{"compound": "B2 TiRu", "method": "PBEsol", "remark": "without LO-TO splitting", "top zone-centre optical mode [cm^-1]": 230}
{"compound": "BaTiS3", "space_group": "P3m1", "method": "optB88-vdW", "remark": "without LO-TO splitting", "top zone-centre optical mode [cm^-1]": 397, "measured": "BaTiS3 (hexagonal room-temperature phase, P63cm): highest zone-centre phonon = 385 cm⁻¹ (300 K, polarized Raman)"}
{"compound": "InS", "space_group": "R3m", "method": "PET-OMAD-S+D3(BJ) (machine-learned potential)", "remark": "without LO-TO splitting", "top zone-centre optical mode [cm^-1]": 300, "measured": "InS (Pnnm): highest zone-centre phonon = 317.6 cm⁻¹ (single crystal, 300 K, Raman scattering)"}
{"compound": "Pb2CuMgO4", "space_group": "P4/mmm", "method": "MACE-MPA-0 (machine-learned potential)", "remark": "without LO-TO splitting", "top zone-centre optical mode [cm^-1]": 758}
{"compound": "HgZn2SeTe2", "space_group": "P3m1", "system": "under biaxial strain of +4.5% in the (10-10) plane", "method": "PBEsol", "remark": "without LO-TO splitting", "top zone-centre optical mode [cm^-1]": 191}
{"compound": "WO2", "space_group": "P42/mnm", "system": "on the lattice of SnO2", "method": "PBEsol", "remark": "without LO-TO splitting", "top zone-centre optical mode [cm^-1]": 582}
{"compound": "Cs2RbI3", "space_group": "I4/mmm", "system": "under uniaxial strain of +3% in the [001] direction, other dimensions fixed", "method": "PBEsol", "remark": "without LO-TO splitting", "top zone-centre optical mode [cm^-1]": 70}
{"compound": "PbZnSeTe", "space_group": "P3m1", "method": "WC", "remark": "without LO-TO splitting", "top zone-centre optical mode [cm^-1]": 205}
{"compound": "cristobalite-type BPO4", "system": "under biaxial strain of +2.25% in the (001) plane", "method": "AM05", "remark": "without LO-TO splitting", "top zone-centre optical mode [cm^-1]": 1117}
{"compound": "Ti5Pt5Ge3Si2", "space_group": "R3m", "method": "SevenNet-0 (machine-learned potential)", "remark": "without LO-TO splitting", "top zone-centre optical mode [cm^-1]": 265}
{"compound": "Ge2CO6", "space_group": "C222", "method": "MACE-MPA-0 (machine-learned potential)", "remark": "without LO-TO splitting", "top zone-centre optical mode [cm^-1]": 1066}
{"compound": "orthorhombic CaCl2", "space_group": "Pnnm", "system": "-1.2% biaxial strain in the (010) plane", "method": "PBE", "remark": "doubtful: the cell may not be fully relaxed; without LO-TO splitting", "top zone-centre optical mode [cm^-1]": 242}
{"compound": "InLi7O4", "space_group": "C2/m", "method": "MACE-MPA-0 (machine-learned potential)", "remark": "without LO-TO splitting", "top zone-centre optical mode [cm^-1]": 808}
{"compound": "α-GeTe", "space_group": "R3m", "system": "at 1.5 GPa", "method": "PBEsol", "remark": "without LO-TO splitting", "top zone-centre optical mode [cm^-1]": 116, "measured": "GeTe (rhombohedral, R3m) at ambient pressure: highest zone-centre phonon = 122 cm⁻¹ (A1 mode, Raman)"}
{"compound": "Sb2GaP2As", "space_group": "P3m1", "method": "WC", "remark": "without LO-TO splitting", "top zone-centre optical mode [cm^-1]": 370}
{"compound": "CoPtPdNi", "space_group": "Pmmm", "method": "PET-OMat-S (machine-learned potential)", "remark": "without LO-TO splitting", "top zone-centre optical mode [cm^-1]": 227}